## triclinic CuWO4
r2SCAN meta-GGA results
bulk modulus: 117 GPa
experiment: bulk modulus 139 GPa (triclinic cuproscheelite, high-pressure powder x-ray diffraction)